Calculated properties

| compound | space group | system | functional | remark | result | experimental value |
|---|---|---|---|---|---|---|
| CoNiAl2 | P4/mmm | at 6 GPa | PBE | - | V/N 12 Å3/atom | - |
| CsLuSn2O6 | Amm2 | at 1.5 GPa | PBEsol+U | - | calculated minimum direct energy gap 1.262 eV | - |
| CrSBr | Pmmn | - | LDA | - | maximum local spin moment 2.757 μ_B | ordered moment 3.09 μB (orthorhombic FeOCl-type, for Cr, 1.8 K, neutron powder diffraction) |
| Pb2ZrTiO6 | P4mm | +2.4% biaxial strain in the (001) plane | r2SCAN+rVV10 | without LO-TO splitting | top zone-centre optical mode 808 1/cm | - |
| SnCO4 | P21 | - | HSE06@PBE | - | calculated band gap 3.5 eV | - |
| Er4MnSb2 | I4/m | - | PBE | - | V/N 27 Å3/atom | - |
| GaVCGe | P3m1 | - | PBE | - | net magnetization 0.2 μ_B/atom | - |
| Lu5Ni2In4 | Pbam | - | PBE | - | net magnetization 0.0 μ_B/atom | - |
| LiInF4 | R-3m | - | PBE | doubtful | hole conductivity effective mass (directional harmonic mean) 4.342 m_e | - |
| rock-salt HfN | Fm-3m | - | LDA | - | V/N 11 Å3/atom | volume 11.53 Å³/atom (diffraction) |
| spinel CoNi2S4 | - | at 8 GPa | PBEsol | - | DOS near E_F (about ±0.4 eV) 0.460 states/eV per atom | - |
| Ga2AlN3 | P3m1 | +0.8% uniaxial strain along [0001] | PBEsol | - | elastic strain energy 0.791 meV per atom; applied uniaxial stress (σ > 0 for tension) 3.004 GPa | - |
| AgCu2Co | P-6m2 | - | PET-OMat-S (machine-learned potential) | - | softest optical mode frequency at q = 0 (negative if unstable) 54.16 1/cm | - |
| BiSbO4 | P21/c | -3% biaxial strain in the (001) plane | HSE06@PBE | - | calculated minimum direct energy gap 2.785 eV | - |
| C11b FeAl2 | - | - | PET-OMat-S (machine-learned potential) | - | G_H 96.93 GPa; Hill Young's modulus E_H 236.4 GPa; second-order elastic constant C11 228.4 GPa; second-order elastic constant C12 104.2 GPa; second-order elastic constant C13 102.0 GPa; second-order elastic constant C33 195.2 GPa | - |
| LaH3 | Fm-3m | +1% uniaxial strain along [110], other dimensions held | revPBE | without LO-TO splitting | top zone-centre optical mode 939 1/cm | - |